{"compound": "tetragonal cadmium selenide (CdSe)", "space_group": "P42/mnm", "method": "HSE06 hybrid DFT", "calculated E_g [eV]": 1.69, "experiment": "CdSe (phase not stated): band gap = 1.74 eV (direct, approximate)"}
{"compound": "trigonal Cl3 Cs1 Rb2", "space_group": "P-3m1", "method": "HSE06 hybrid DFT", "calculated E_g [eV]": 6.17}
{"compound": "rhombohedral Li1 Lu1 S1 Te1", "space_group": "R-3m", "method": "PBE0-1/3", "calculated E_g [eV]": 3.94}
{"compound": "tetragonal Cu1 Rh1 Sc1 Si2", "space_group": "I-4m2", "method": "HSE12", "calculated E_g [eV]": 0.00}
{"compound": "tetragonal Al1 B2 N2 P1", "space_group": "I-4m2", "method": "sX-LDA", "calculated E_g [eV]": 1.72}
{"compound": "TiSnTaS6", "space_group": "P3m1", "method": "DFT (PBEsol)", "calculated E_g [eV]": 0.00}
{"compound": "monoclinic Cl5 Fr2 Na3", "space_group": "C2/m", "method": "HSE06 hybrid DFT", "calculated E_g [eV]": 5.65}
{"compound": "orthorhombic Pt2 Zr1", "space_group": "Immm", "system": "in the unit cell of NbPt2", "method": "r²SCAN+SOC", "calculated E_g [eV]": 0.00}
{"compound": "cubic ordered In0.75Ga0.25N", "space_group": "P-43m", "method": "HSE06 hybrid DFT", "calculated E_g [eV]": 0.97}
{"compound": "Sn3TeS2Se3", "space_group": "P3m1", "system": "on the lattice of Pt3TeS2Se3", "method": "r²SCAN+D3(BJ)", "calculated E_g [eV]": 0.00}
{"compound": "rhombohedral Bi2 S2 Se1", "space_group": "R-3m", "system": "under uniaxial strain of +1.6% in the [1-100] direction, other dimensions fixed", "method": "LDA (VWN)", "calculated E_g [eV]": 0.65}
{"compound": "A15 V3Ir", "system": "+0.75% shear, axes [001] and [110]", "method": "DFT (PBEsol)", "calculated E_g [eV]": 0.00, "experiment": "unstrained V3Ir (A15, Pm-3n): band gap = 0 eV (a metal, no gap)"}
{"compound": "cubic Cd1 La3 O1", "space_group": "Pm-3m", "system": "-1% uniaxial strain parallel to [110]", "method": "OFR2", "calculated E_g [eV]": 0.00}
{"compound": "tetragonal Ca1 Hf1 Ni2", "space_group": "P4/mmm", "method": "HSE06 hybrid DFT", "calculated E_g [eV]": 0.00}
{"compound": "1T-hafnium disulphide", "space_group": "P-3m1", "method": "TASK", "calculated E_g [eV]": 1.87, "experiment": "band gap = 1.96 eV (1T octahedral layered)"}
{"compound": "monoclinic lead metastannate (PbSnO3)", "space_group": "C2/m", "method": "rVV10", "calculated E_g [eV]": 1.70, "experiment": "PbSnO3 (Fd-3m): band gap = 2.8 eV (powder, UV-vis diffuse reflectance)"}